Calculated properties

HfWN2 (space group P-6m2), +1% biaxial strain in the (10-10) plane
functional: DFT (r2SCAN)
V/N: 11 Å3/atom

SnGe (space group P3m1), +1.2% biaxial strain in the (0001) plane
functional: PET-OMat-S (machine-learned potential)
V/N: 31 Å3/atom

Pd3Au3Sn2 (space group Pmm2), -2.4% biaxial strain in the (001) plane
functional: DFT (PBEsol)
V/N: 17 Å3/atom

Sc$_{2}$AlN$_{3}$ (space group P$\bar{3}$m1), -0.8% uniaxial strain along [0001]
functional: DFT (PBEsol)
V/N: 10 Å3/atom

Nb$_{2}$Se$_{5}$ (space group I4/mmm), at 2 GPa
functional: DFT (PBEsol)
V/N: 37 Å3/atom

PtCo$_{2}$Al$_{6}$ (space group P4/mmm), at 6 GPa
functional: DFT (PBE)
V/N: 15 Å3/atom

MgTi2O4 (space group Fd-3m), at 10 GPa
functional: GFN1-xTB (tight binding)
V/N: 9 Å3/atom

ThLa (space group Pm$\bar{3}$m)
functional: SevenNet-0 (machine-learned potential)
V/N: 34 Å3/atom

TiHf2NbO8 (space group Pmmm)
functional: SevenNet-0 (machine-learned potential)
V/N: 12 Å3/atom

AuAg$_{3}$Sn$_{4}$ (space group C2/m)
functional: DFT (PBE)
V/N: 24 Å3/atom

Na$_{4}$Cd$_{2}$CS$_{2}$ (space group P4/mmm)
functional: DFT (r2SCAN)
V/N: 21 Å3/atom

Ge$_{3}$C (space group P6$_{3}$mc), +2.25% biaxial strain in the (0001) plane
functional: MACE-MPA-0 (machine-learned potential)
V/N: 17 Å3/atom

Mn$_{2}$Pt$_{3}$Ni$_{3}$ (space group P4mm), +3% uniaxial strain along [100]
functional: DFT (PBEsol)
V/N: 13 Å3/atom

FePdNi$_{2}$ (space group R3m)
functional: MACE-MPA-0 (machine-learned potential)
V/N: 13 Å3/atom

In2PAs (space group Pmm2), +1.5% biaxial strain in the (001) plane
functional: DFT (PBEsol)
V/N: 27 Å3/atom

zinc-blende TaC
functional: PET-MAD-S 1.6 (machine-learned potential)
V/N: 14 Å3/atom
expt.: TaC (Fm-3m): volume = 11.04 Å³/atom (diffraction)